{"formula": "AgAuS", "sg": "C2/m", "xc": "hybrid DFT (HSE06)", "calculated E_gap [eV]": 1.8}
{"formula": "I1 P1 Sr2", "sg": "R-3m", "xc": "hybrid DFT (HSE06)", "calculated E_gap [eV]": 2.3}
{"formula": "boron phosphate (BPO4)", "sg": "F-43m", "xc": "hybrid DFT (HSE06)", "calculated E_gap [eV]": 7.7}
{"formula": "Ba1 Sc2 Se6 Zr1", "sg": "R-3", "xc": "DD-RSH-CAM with spin-orbit coupling", "calculated E_gap [eV]": 2.0}
{"formula": "MgVWB6", "sg": "R3m", "xc": "DFT (PBE)", "calculated E_gap [eV]": 0.0}
{"formula": "Pb2ZnF6", "sg": "Cmce", "xc": "hybrid DFT (HSE06)", "calculated E_gap [eV]": 6.0}
{"formula": "RhVO4", "sg": "I41md", "xc": "DD-RSH-CAM with spin-orbit coupling", "calculated E_gap [eV]": 1.4}
{"formula": "Nb4SiTe4", "sg": "Pbam", "xc": "hybrid DFT (HSE06)", "calculated E_gap [eV]": 0.0}
{"formula": "Mg1 N5 Ta1 Ti2", "sg": "Cm", "xc": "r2SCAN+rVV10", "calculated E_gap [eV]": 1.6}
{"formula": "Hf(SeO3)2", "sg": "Pnnm", "xc": "hybrid DFT (HSE06)", "calculated E_gap [eV]": 5.7}
{"formula": "half-Heusler ScAuSn", "sg": "F-43m", "xc": "hybrid DFT (HSE06)", "calculated E_gap [eV]": 0.3}
{"formula": "chromium(III) oxychloride (CrOCl)", "sg": "Pmmn", "experiment": "band gap 3.2 eV", "xc": "hybrid DFT (HSE06)", "calculated E_gap [eV]": 3.3}
{"formula": "CaAl2Si2-type BaCd2As2", "sg": "P-3m1", "experiment": "band gap 0.73 eV (powder, photoluminescence)", "xc": "DD-RSH-CAM with spin-orbit coupling", "calculated E_gap [eV]": 0.9}
{"formula": "Ir1 Os3 Zr2", "sg": "P6_3/mmc", "xc": "DFT (PBE)", "calculated E_gap [eV]": 0.0}
{"formula": "Cs3 F12 Mn4", "sg": "P4/mmm", "xc": "hybrid DFT (HSE06)", "calculated E_gap [eV]": 0.0}
{"formula": "Ag3 Cs2 Rb1 Sb2", "sg": "R-3m", "xc": "hybrid DFT (HSE06)", "calculated E_gap [eV]": 1.9}
{"formula": "Nb1 Sn13", "sg": "Amm2", "xc": "DFT (r2SCAN)", "calculated E_gap [eV]": 0.0}
{"formula": "ordered Cs1.5Na0.5PdH2", "sg": "Cmcm", "xc": "hybrid DFT (HSE06)", "calculated E_gap [eV]": 1.4}
{"formula": "Bi1 Cd1 Cl1 O2", "sg": "P2_1/m", "xc": "hybrid DFT (HSE06)", "calculated E_gap [eV]": 4.0}
{"formula": "Au3 Fr1 S2", "sg": "C2", "xc": "HSEsol", "calculated E_gap [eV]": 3.6}
{"formula": "Br2 Cl2 Fr2 Pd1", "sg": "Cmce", "xc": "r2SCAN+rVV10", "calculated E_gap [eV]": 0.8}
{"formula": "bismuth oxyiodide (BiOI)", "sg": "R-3m", "experiment": "BiOI (PbFCl type, P4/nmm): band gap 1.8 eV (approximate)", "xc": "DD-r2SCANH with spin-orbit coupling", "calculated E_gap [eV]": 1.9}
{"formula": "ordered Cs0.5K0.5CdF3", "sg": "R32", "xc": "hybrid DFT (HSE06)", "calculated E_gap [eV]": 5.4}
{"formula": "Cs1 I4 Li1 Mg1", "sg": "I-4", "xc": "hybrid DFT (HSE06)", "calculated E_gap [eV]": 5.0}
{"formula": "Cs2Mg(TeO3)2", "sg": "P-3m1", "xc": "DD-r2SCANH with spin-orbit coupling", "calculated E_gap [eV]": 6.2}
{"formula": "barium manganese arsenide (BaMn2As2)", "sg": "I4/mmm", "experiment": "band gap 0.86 eV (single crystal, infrared transmission)", "xc": "DFT (r2SCAN)", "calculated E_gap [eV]": 0.6}
{"formula": "N1 O1 Rb1 Si1", "sg": "Pca2_1", "xc": "hybrid DFT (HSE06)", "calculated E_gap [eV]": 5.4}
{"formula": "B6 La1 Ni2", "sg": "Immm", "xc": "DFT (r2SCAN)", "calculated E_gap [eV]": 0.0}
{"formula": "LaBO3", "sg": "R-3c", "xc": "DFT (PBE)", "calculated E_gap [eV]": 4.4}
{"formula": "F8 Ge1 Sc2", "sg": "Imm2", "xc": "hybrid DFT (HSE06)", "calculated E_gap [eV]": 5.6}
{"formula": "B1 Li1 Mn2 O6", "sg": "Fdd2", "xc": "r2SCAN+U", "calculated E_gap [eV]": 2.0}
{"formula": "arsenic triselenide (As2Se3)", "sg": "C2/m", "experiment": "As2Se3 (amorphous): optical gap 1.77 eV", "xc": "hybrid DFT (HSE06)", "calculated E_gap [eV]": 1.1}